Computed values

- KIrF5 in C2/c: r²SCAN (remark: the magnetic order is undecided) largest atomic moment 0.49 μB, magnetisation 0.00 T, lead of parallel spins over the best other order -1 meV per magnetic atom
- Sr2Ag(PO4)2 in C2/m: r²SCAN volume 14.8 Å³ per atom
- LuSF in P4/nmm: HSE computed band gap 2.30 eV
- RhZn2 in I41/amd: r²SCAN volume 13.6 Å³ per atom
- Ba2Co2O5 in Ama2: r2SCAN+U formation energy -2.02 eV per atom
- Zr3Ni2PtGa3 in P-62m: r²SCAN net magnetic moment 0.00 μB per atom
- Al2BAs3 in Cc: HSEsol computed band gap 1.44 eV
- RbTlBr2 in R-3m: r2SCAN+rVV10 density 4.91 g/cm³, energy above competing phases 23 meV/atom, cohesive energy 2.98 eV/atom
- Sr2NiFeO6 in P4/mmm: r²SCAN largest atomic moment 2.81 μB, magnetisation 0.46 T, size of the spin polarisation at Fermi level 41 %, lead of parallel spins over the best other order 65 meV per magnetic atom [experiment: SrFe0.5Ni0.5O3 (alloy, Pm-3m): saturation moment per atom 0.36 μB (5 K, SQUID magnetometry)]
- Na3InCl6 in Cmcm: HSE computed least direct gap 5.08 eV
- CsNaCdO2 in P21/c: r²SCAN volume 19.2 Å³ per atom
- Pb8Fe3F24 in P-1: r2SCAN+U density 7.42 g/cm³, energy above competing phases -15 meV/atom
- BaAtI in P4/nmm: r2SCAN+rVV10 volume 44.5 Å³ per atom
- FeO in Immm, start: HSE06: spin-polarised G0W0 from HSE06 margin from the conduction edge up to the lowest empty d level by G0W0 from HSE06 1.14 eV
- ZrGe2 in Cmcm: GGA-PBE bulk modulus 109 GPa
- Rb2Li2SnO4 in P-1, gap: G0W0, wavelength: 589, thickness: 500: an independent-particle absorption spectrum (r2SCAN, shifted to G0W0's gap) computed height of the onset of absorption above the band gap 0.12 eV, refractive index at 589 nm 1.67, birefringence at 589 nm 0.058
- WSCl4 in I4: GGA-PBE density 2.52 g/cm³, energy above competing phases 3 meV/atom, cohesive energy 3.72 eV/atom [experiment: WSCl4 (P-1): density 3.76 g/cm³ (single crystal, X-ray density, X-ray diffraction)]
- CsAuF4 in Immm: HSE computed band gap 4.92 eV
- Na2SnF6 in P42/mnm: r²SCAN shear modulus 17.8 GPa, Young's modulus 47 GPa
- La3Te4 in C2/m: a learned potential, on a structure that the potential relaxed and DFT didn't volume by a learned potential, on a structure that it relaxed and DFT didn't 37.10 Å³ per atom, formation energy by a learned potential, on a structure that it relaxed and DFT didn't -1.763 eV per atom, energy above rivals by a learned potential, on a structure that it relaxed and DFT didn't 67 meV per atom [experiment: La3Te4 (I-43d): volume 31.88 Å³/atom (diffraction)]
- COS in R3m: r²SCAN volume 22.6 Å³ per atom
- MgAuAs in P63mc: HSE computed band gap 0.00 eV
- CrVO4-type TlPO4: HSE net magnetic moment 0.00 μB per atom
- MnCo2CuC in P4/mmm: r²SCAN volume 11.0 Å³ per atom
- Ta8HgSe in P4mm, compare: mixture: DFT-LDA volume in LDA 17.79 Å³ per atom, formation energy in LDA -0.076 eV per atom
- N4Te3 in Fm-3m: r2SCAN+rVV10 computed band gap 1.37 eV
- Na2MgSc2S5 in R3m: HSE computed least direct gap 3.05 eV
- Ni2Pd4CuZn in I4/mmm, double counting: fixed, kelvin: 600: PBEsol+DMFT at 600 K with a fixed double counting magnetic ions' share of the states at the poorer edge of the gap by DMFT, taken as 0 if there is no gap or a wide band sets it 0.0 %
- Cs2Ag2SnS4 in Fddd: GGA-PBE net magnetic moment 0.00 μB per atom
- CaSc2HfO6 in R3: r²SCAN density 5.41 g/cm³, cohesive energy 7.07 eV/atom
- TlBiSn2S6 in Pmn21: r2SCAN+rVV10 formation energy -0.50 eV per atom
- Cs2NaIrF6 in Fm-3m: PBEsol, quasi-harmonic to first order mean linear thermal expansion at 300 K by PBEsol 31.2 10⁻⁶/K, mean Grüneisen parameter at 300 K by PBEsol 1.66, thermal pressure coefficient at 300 K by PBEsol 3.67 MPa/K